Simulation summary

PET-MAD-S 1.6 (machine-learned potential) predicts that hexagonal TaRu2 (P6_422) (4 GPa) has a volume of 15.1 Å³/atom. r2SCAN predicts that monoclinic PbHg4S3Se2 (C2/m) has a volume of 23.2 Å³/atom. PET-OMat-S (machine-learned potential) gives rhombohedral Al5P4Sb (R3m) a volume of 22.5 Å³/atom. r2SCAN predicts that tetragonal Hf5N4 (I4/m) (under biaxial strain of -2.4% in the (110) plane) has an energy relative to the unstrained cell of 23.55 meV/atom and a mean in-plane stress, positive in tension of -12.39 GPa. LDA predicts that Pd3Co (P63/mmc) has a magnetic moment of 0.78 μB/atom. Experimentally, Pd3Co (alloy, Fm-3m) has a saturation moment per atom of 0.85 μB (magnetic induction). r2SCAN gives monoclinic MgO4 (P2/m) (remark: doubtful: a missing or small moment may come from starting with too little spin, or none) a density of states within about 0.2 eV of the Fermi level of 0.420 states/eV per atom. HSE06 predicts that Sr2CoGe (R3m) (-1% uniaxial strain along [0001]) has a volume of 30.4 Å³/atom. BLYP gives rhombohedral GeBi2Se2Te2 (R-3m) (6 GPa) a theoretical band gap of 0.00 eV. RS-DDH predicts that rhombohedral Na3SbF6 (R3) has a theoretical band gap of 7.58 eV. rigid-ion Morse (force field) predicts that MgAl2O4 spinel (-0.75% uniaxial strain parallel to [111]) has an energy relative to the unstrained cell of 0.501 meV/atom and a uniaxial stress, positive in tension of -2.277 GPa. PBEsol predicts that tetragonal Mn5CoZn4 (P4/mmm) has a lowest optical phonon at the zone centre (negative if imaginary) of 87.91 cm⁻¹. EAM (force field) gives rhombohedral CuNiAl12 (R-3) a volume of 15.9 Å³/atom. HSE06+D3(BJ) predicts that triclinic C14H6Br2O2 (P-1) (8 GPa) (remark: doubtful: the cell isn't fully relaxed) has a theoretical smallest direct gap of 1.707 eV and a hole mass (harmonic mean over directions) of 3.702 m_e. AM05 predicts that NbCo2Ag (P4/mmm) (P4/mmm order with 67% unlike pairs) (remark: doubtful: it includes the strain energy of another functional's geometry) has an energy relative to the Fm-3m order of -2.695 meV/atom. MACE-MPA-0 (machine-learned potential) predicts that rhombohedral B5NAs2Sb2 (R3m) has a lowest optical phonon at the zone centre (negative if imaginary) of -315.5 cm⁻¹. r2SCAN gives monoclinic AuSi4Sb2 (C2/m) (under biaxial strain of -2% in the (001) plane) a lattice constant a of 13.56 Å, a lattice constant b of 3.725 Å, a lattice constant c of 6.362 Å, a density of 6.201 g/cm³, a mean distance to the nearest neighbour of 2.487 Å and a shortest distance from Sb to its first shell of neighbours of 2.589 Å. PET-OMat-S (machine-learned potential) gives ZrNi2In3 (P6/mmm) a shear modulus (Hill average) of 47.41 GPa, a Young's modulus (Hill average) of 124.2 GPa, an elastic constant C11 of 149.6 GPa, an elastic constant C12 of 80.44 GPa, an elastic constant C13 of 83.77 GPa and an elastic constant C33 of 188.9 GPa. vdW-DF-cx predicts that tetragonal AgBGeS4 (I-4) has an electron effective mass of 0.39 m_e. r2SCAN gives triclinic Ag2CdSiSTe3 (P1) (P1-type order, 50% pairs of dissimilar atoms) a hole mass (harmonic mean over directions) of 0.384 m_e and an energy relative to the Cm order with 67% unlike pairs of 3.633 meV/atom. PBEsol gives double perovskite Ba2CuOsO6 (under biaxial strain of -4.5% in the (001) plane) (remark: doubtful) an energy relative to the unstrained cell of 19.62 meV/atom. PBEsol predicts that rhombohedral Pt2Cu2Ga (R-3m) has a bulk modulus of 191 GPa. PBEsol gives cubic ZrRuFeSi (F-43m) a formation energy of -0.63 eV/atom. r2SCAN gives tetragonal HfRhCuZn (I-4m2) (at the lattice parameters of HfRhPtZn) a theoretical band gap of 0.00 eV. rev-vdW-DF2 predicts that CuCN (P6mm) has a formation energy of 0.32 eV/atom. Experimentally, CuCN (phase not stated) has a formation enthalpy of 96.2 kJ/mol (298 K).